HfZrCoP (space group Pm), superlattice period 1 + 1 by MACE-MPA-0 (machine-learned potential) → bulk elastic modulus 139 GPa
HfSSe (space group P3m1) by PET-MAD-S 1.6+D3(BJ) (machine-learned potential) → bulk elastic modulus 35 GPa
Co2Ni2Si3Ge (space group P1), superlattice period 2 + 2 by GFN1-xTB (tight binding) → bulk elastic modulus 125 GPa
Pd4SnPbGe2 (space group Pm), superlattice period 1 + 1 by PET-OMat-S (machine-learned potential) → bulk elastic modulus 103 GPa
CdZn3Se2Te2 (space group P3m1) by PET-OMat-S+D3(BJ) (machine-learned potential) → bulk elastic modulus 50 GPa
LiGaSeS (space group P2/c), superlattice period 2 + 2 by PET-OMAD-S+D3(BJ) (machine-learned potential) → bulk elastic modulus 61 GPa
Mg2Co2N (space group P4/mmm) by MACE-MPA-0 (machine-learned potential) (remark: not the ground state) → bulk elastic modulus 108 GPa
TaNbTiCN2 (space group P1), superlattice period 2 + 2 by PET-OMAD-S (machine-learned potential) → bulk elastic modulus 251 GPa
AlInGaSb3 (space group P-4m2), superlattice period 1 + 1 by MACE-MPA-0 (machine-learned potential) → bulk elastic modulus 47 GPa
KGeSb (space group P63mc) by GGA-PBEsol → bulk elastic modulus 27 GPa
Zr2Ta2C2PN (space group P4/mmm), superlattice period 1 + 1 by MACE-MPA-0 (machine-learned potential) → bulk elastic modulus 238 GPa
Ag2CuAl (space group P4/mmm) by PET-OMAD-S (machine-learned potential) → bulk elastic modulus 119 GPa
ordered TaAs0.5P0.5 (space group Imm2) by MACE-MPA-0 (machine-learned potential) → bulk elastic modulus 202 GPa
Nb6InPt (space group P-4m2), superlattice period 2 + 2 by SevenNet-l3i5 (machine-learned potential) → bulk elastic modulus 175 GPa
zinc-blende SiGe (space group F-43m), 1 + 1 superlattice by Tersoff (force field) → bulk elastic modulus 86 GPa
GaSbAl2N2As2 (space group P3m1), 1 + 1 superlattice by MACE-MPA-0 (machine-learned potential) → bulk elastic modulus 80 GPa
BaAgBi (space group P63/mmc) by PET-MAD-S 1.6 (machine-learned potential) → bulk elastic modulus 37 GPa
HfSn3Se8 (space group R-3m) by MACE-MPA-0 (machine-learned potential) → bulk elastic modulus 28 GPa
MoWS2Se2 (space group P-6m2), superlattice period 1 + 1 by GFN1-xTB (tight binding) (remark: doubtful: it relaxed to a cell whose proportions differ from the given one's by over 8%) → bulk elastic modulus 56 GPa
NbMoCSi (space group P3m1) by PET-OMat-S (machine-learned potential) → bulk elastic modulus 218 GPa
InAlPSb (space group P3m1) by MACE-MPA-0 (machine-learned potential) → bulk elastic modulus 58 GPa
LuScPBi (space group P2/m), 1 + 1 superlattice by PET-OMat-S (machine-learned potential) → bulk elastic modulus 72 GPa
TaNbW2Ge2Si6 (space group Pc), 2 + 2 superlattice by PET-MAD-S 1.6 (machine-learned potential) → bulk elastic modulus 168 GPa
ZnCdHg4S2Te4 (space group P3m1), superlattice period 1 + 1 by PET-MAD-S 1.6 (machine-learned potential) → bulk elastic modulus 44 GPa
Fe2NiPt (space group Pmmm) by SevenNet-l3i5 (machine-learned potential) (remark: doubtful: it relaxed to a cell whose proportions differ from the given one's by over 8%) → bulk elastic modulus 169 GPa
Co6AgIr (space group P-3m1), superlattice period 2 + 2 by PET-OMat-S (machine-learned potential) → bulk elastic modulus 168 GPa
Cd2SiGeN4 (space group P3m1), 1 + 1 superlattice by PET-MAD-S 1.6 (machine-learned potential) → bulk elastic modulus 134 GPa
Hf2GeSiO8 (space group Cmmm) by MACE-MPA-0 (machine-learned potential) → bulk elastic modulus 212 GPa
FeCoNi (space group Pmm2), 1 + 1 superlattice by EAM (force field) → bulk elastic modulus 154 GPa [expt.: FeCoNi (alloy, Fm-3m): bulk modulus 177 GPa (from single-crystal sound velocities)]
Mo2TeSSe2 (space group R3m), superlattice period 1 + 1 by optB88-vdW → bulk elastic modulus 47 GPa
Y2TaNbO8 (space group P-1), superlattice period 2 + 2 by MACE-MPA-0 (machine-learned potential) → bulk elastic modulus 138 GPa
TiSnSi2Ge4 (space group P-42m), superlattice period 1 + 1 by PET-MAD-S 1.6 (machine-learned potential) → bulk elastic modulus 66 GPa